Calculated properties

Formula; Space group; Case; Theory; Remark; Result; measured
WC-type hafnium monosulfide; -; -; MACE-MPA-0 (machine-learned potential); -; "VRH shear modulus G 97.42 GPa; Young's modulus (Voigt–Reuss–Hill average) 243.9 GPa; single-crystal elastic constant C11 281.1 GPa; single-crystal elastic constant C12 87.67 GPa; single-crystal elastic constant C13 111.9 GPa; single-crystal elastic constant C33 290.4 GPa"; -
tetragonal Li2ZnOSe; P4/mmm; -; MACE-MPA-0 (machine-learned potential); -; "VRH shear modulus G 41.45 GPa; Young's modulus (Voigt–Reuss–Hill average) 103.8 GPa; single-crystal elastic constant C11 111.8 GPa; single-crystal elastic constant C12 28.91 GPa; single-crystal elastic constant C13 55.70 GPa; single-crystal elastic constant C33 138.7 GPa"; -
CsF; F-43m; -; GGA-PBEsol; -; "VRH shear modulus G 2.18 GPa; Young's modulus (Voigt–Reuss–Hill average) 6.29 GPa; energy relative to the rock-salt phase 64.34 meV per atom; Hill-averaged Poisson ratio 0.440; vL (polycrystal) 2.352 km/s"; CsF (NaCl structure, Fm-3m): shear modulus 9.61 GPa (polycrystal, 298 K, Voigt-Reuss-Hill average of single-crystal constants, from single-crystal elastic constants), Young's modulus 25.41 GPa (polycrystal, 298 K, Voigt-Reuss-Hill average of single-crystal constants, from single-crystal elastic constants), Poisson's ratio 0.323 (polycrystal, 298 K, Voigt-Reuss-Hill average of single-crystal constants, from single-crystal elastic constants)
trigonal ordered Cd0.5Hg0.5Te; P3m1; -; GGA-PBE; -; "VRH shear modulus G 12.70 GPa; Young's modulus (Voigt–Reuss–Hill average) 33.94 GPa; single-crystal elastic constant C11 52.88 GPa; single-crystal elastic constant C12 28.45 GPa; single-crystal elastic constant C13 21.50 GPa; single-crystal elastic constant C33 61.66 GPa"; -
orthorhombic ordered Hf0.5Zr0.5O2; Pmmn; -; r2SCAN+D3(BJ)-ATM; -; "VRH shear modulus G 69.66 GPa; Young's modulus (Voigt–Reuss–Hill average) 187.3 GPa; Hill-averaged Poisson ratio 0.344; vL (polycrystal) 5.943 km/s; vt (polycrystal) 2.897 km/s"; -
CsCl-type cobalt monosilicide; Pm-3m; -; GGA-PBE; doubtful: the cell is unstable against strain in DFT; "VRH shear modulus G 25.52 GPa; Young's modulus (Voigt–Reuss–Hill average) 73.50 GPa; single-crystal elastic constant C11 209.2 GPa; single-crystal elastic constant C12 201.9 GPa; single-crystal elastic constant C44 68.36 GPa; Hill-averaged Poisson ratio 0.440"; -
TaWMo2P4; Amm2; -; PET-OMat-S (machine-learned potential); -; "VRH shear modulus G 134.8 GPa; Young's modulus (Voigt–Reuss–Hill average) 332.5 GPa; Hill-averaged Poisson ratio 0.234; vL (polycrystal) 6.395 km/s; vt (polycrystal) 3.770 km/s; ΘD (elastic) 505.4 K"; -
cubic PbTiO3; Pm-3m; -; r²SCAN; -; "VRH shear modulus G 103.2 GPa; Young's modulus (Voigt–Reuss–Hill average) 262.7 GPa; single-crystal elastic constant C11 320.2 GPa; single-crystal elastic constant C12 129.2 GPa; single-crystal elastic constant C44 108.6 GPa"; "C11 234 GPa (cubic paraelectric, 783 K), C44 62 GPa (cubic paraelectric, 783 K); PbTiO3 (P4mm): Young's modulus 81 GPa (298 K)"
tetragonal ScMnBC; P4mm; -; MACE-MPA-0 (machine-learned potential); -; "VRH shear modulus G 48.24 GPa; Young's modulus (Voigt–Reuss–Hill average) 129.3 GPa; single-crystal elastic constant C11 205.0 GPa; single-crystal elastic constant C12 127.7 GPa; single-crystal elastic constant C13 62.72 GPa; single-crystal elastic constant C33 303.8 GPa"; -
trigonal TiSnS3Se; P3m1; -; r2SCAN+rVV10; -; "VRH shear modulus G 24.07 GPa; Young's modulus (Voigt–Reuss–Hill average) 59.41 GPa; single-crystal elastic constant C11 138.1 GPa; single-crystal elastic constant C12 33.78 GPa; single-crystal elastic constant C13 11.05 GPa"; -
tetragonal ordered Sr0.5Ba0.5F2; P4/mmm; -; GGA-PBEsol; -; "VRH shear modulus G 29.25 GPa; Young's modulus (Voigt–Reuss–Hill average) 76.51 GPa; single-crystal elastic constant C11 103.0 GPa; single-crystal elastic constant C12 46.57 GPa; single-crystal elastic constant C13 46.34 GPa"; -
chalcopyrite MgSnAs2; -; -; GGA-PBEsol; -; "VRH shear modulus G 21.53 GPa; Young's modulus (Voigt–Reuss–Hill average) 56.69 GPa; single-crystal elastic constant C11 70.02 GPa; single-crystal elastic constant C12 41.72 GPa; single-crystal elastic constant C13 42.83 GPa"; -
monoclinic ordered Si0.5Ge0.5; Cm; -; GGA-PBEsol; -; "VRH shear modulus G 55.23 GPa; Young's modulus (Voigt–Reuss–Hill average) 135.1 GPa"; -
nickel (Ni); -; -; SevenNet-0 (machine-learned potential); -; "VRH shear modulus G 83.35 GPa; Young's modulus (Voigt–Reuss–Hill average) 222.6 GPa; single-crystal elastic constant C11 292.4 GPa; single-crystal elastic constant C12 191.7 GPa; single-crystal elastic constant C44 116.9 GPa"; shear modulus 76 GPa (fcc), Young's modulus 210 GPa (298 K), C11 248.1 GPa (single crystal, 300 K), C12 147 GPa (cubic, single crystal, 298 K), C44 122 GPa (fcc, single crystal)
tetragonal ordered Rb0.2Cs0.8I0.6Br0.4; P4/mmm; -; PET-MAD-S 1.6+D3(BJ) (machine-learned potential); -; "VRH shear modulus G 9.57 GPa; Young's modulus (Voigt–Reuss–Hill average) 23.31 GPa; single-crystal elastic constant C11 29.35 GPa; single-crystal elastic constant C12 5.67 GPa; single-crystal elastic constant C13 6.11 GPa; single-crystal elastic constant C33 29.62 GPa"; -
trigonal ordered TaW1.5Mo0.5N3; P3m1; -; PET-OMat-S (machine-learned potential); -; "VRH shear modulus G 53.06 GPa; Young's modulus (Voigt–Reuss–Hill average) 149.2 GPa; single-crystal elastic constant C11 298.4 GPa; single-crystal elastic constant C12 193.8 GPa; single-crystal elastic constant C13 252.9 GPa; single-crystal elastic constant C33 538.2 GPa"; -
monoclinic Ga5AlAs6; Cm; -; GFN1-xTB (tight binding); -; "VRH shear modulus G 29.20 GPa; Young's modulus (Voigt–Reuss–Hill average) 74.13 GPa; Hill-averaged Poisson ratio 0.270; empirical Vickers hardness estimate 4.408 GPa; vL (polycrystal) 4.376 km/s; vt (polycrystal) 2.458 km/s"; -
monoclinic CdSnGe2O7; C2; -; MACE-MPA-0+D3(BJ) (machine-learned potential); -; "VRH shear modulus G 42.17 GPa; Young's modulus (Voigt–Reuss–Hill average) 113.7 GPa; Hill-averaged Poisson ratio 0.348; vL (polycrystal) 5.681 km/s; vt (polycrystal) 2.741 km/s; ΘD (elastic) 388.8 K"; -
Pd3Au2CuSn2; Pmm2; -; MACE-MPA-0 (machine-learned potential); -; "VRH shear modulus G 20.24 GPa; Young's modulus (Voigt–Reuss–Hill average) 57.35 GPa; Hill-averaged Poisson ratio 0.417; vL (polycrystal) 3.396 km/s; vt (polycrystal) 1.283 km/s; ΘD (elastic) 168.2 K"; -
ScAs; Fm-3m; on the lattice of ScP; PET-OMAD-S (machine-learned potential); -; "VRH shear modulus G 60.68 GPa; Young's modulus (Voigt–Reuss–Hill average) 156.9 GPa; single-crystal elastic constant C11 305.1 GPa; single-crystal elastic constant C12 36.85 GPa; single-crystal elastic constant C44 33.37 GPa; Hill-averaged Poisson ratio 0.293"; -
hexagonal TaMoCo4; P-6m2; -; MACE-MPA-0 (machine-learned potential); -; "VRH shear modulus G 84.71 GPa; Young's modulus (Voigt–Reuss–Hill average) 225.1 GPa; single-crystal elastic constant C11 347.1 GPa; single-crystal elastic constant C12 161.6 GPa; single-crystal elastic constant C13 155.2 GPa; single-crystal elastic constant C33 330.3 GPa"; -
wurtzite GaN; P63mc; -; PET-MAD-S 1.6 (machine-learned potential); -; "VRH shear modulus G 109.5 GPa; Young's modulus (Voigt–Reuss–Hill average) 275.1 GPa; single-crystal elastic constant C11 348.1 GPa; single-crystal elastic constant C12 126.2 GPa; single-crystal elastic constant C13 91.93 GPa; single-crystal elastic constant C33 381.6 GPa"; shear modulus 123 GPa (isotropic average of measured elastic constants), Young's modulus 287 GPa (wurtzite), C11 390 GPa (single crystal, 300 K), C12 145 GPa (wurtzite, single crystal, bulk), C13 106 GPa (single crystal, 300 K), C33 398 GPa (single crystal, 300 K)
Ni6SbSe2; I4mm; -; MACE-MPA-0 (machine-learned potential); -; "VRH shear modulus G 41.28 GPa; Young's modulus (Voigt–Reuss–Hill average) 111.0 GPa; single-crystal elastic constant C11 179.9 GPa; single-crystal elastic constant C12 82.14 GPa; single-crystal elastic constant C13 94.87 GPa; single-crystal elastic constant C33 173.0 GPa"; -
monoclinic ordered Cd0.25Zn0.75O; Cm; -; SevenNet-l3i5 (machine-learned potential); -; "VRH shear modulus G 30.79 GPa; Young's modulus (Voigt–Reuss–Hill average) 85.02 GPa; Hill-averaged Poisson ratio 0.381; vL (polycrystal) 5.283 km/s; vt (polycrystal) 2.318 km/s; ΘD (elastic) 327.3 K"; -